Calculations on Ru4Nb2ScEr in #123 with r2SCAN (remark: 4f levels left out) yield a calculated band gap of 0.0 eV. Calculations on Sn2MgCaTe4 in #99 with HSE06 yield a calculated band gap of 0.3 eV. Calculations on ordered SnSe0.5S0.5 in #31 with r2SCAN yield a calculated band gap of 1.0 eV. With r2SCAN+rVV10, we obtain for BaCd4Se2S3 in P-4m2 a calculated band gap of 1.6 eV. With r2SCAN, we obtain for Pt4AsS7 in #10 a calculated band gap of 0.7 eV. Calculations on Na12Sr2CaC9N18 in #164 with r2SCAN yield a calculated band gap of 3.5 eV. With G0W0 with spin-orbit coupling, we obtain for YIn2N3 in Cmc21 a calculated band gap of 2.2 eV. Measurements on NaAsSe2 (Pc) find a band gap of 1.87 eV (gamma, monoclinic Pc, powder, 300 K, diffuse reflectance). With DD-RSH-CAM with spin-orbit coupling, we obtain for γ-NaAsSe2 a calculated band gap of 2.1 eV. With DD-RSH-CAM, we obtain for BeSiN2 in #115 a calculated band gap of 5.7 eV. Calculations on Be4B6O12S in #161 with DD-r2SCANH yield a calculated band gap of 9.3 eV. Calculations on AlMgSbTe in #31 with HSE06 yield a calculated band gap of 2.3 eV. Calculations on Sc2CF2 in C2/m with HSE06 yield a calculated band gap of 2.2 eV.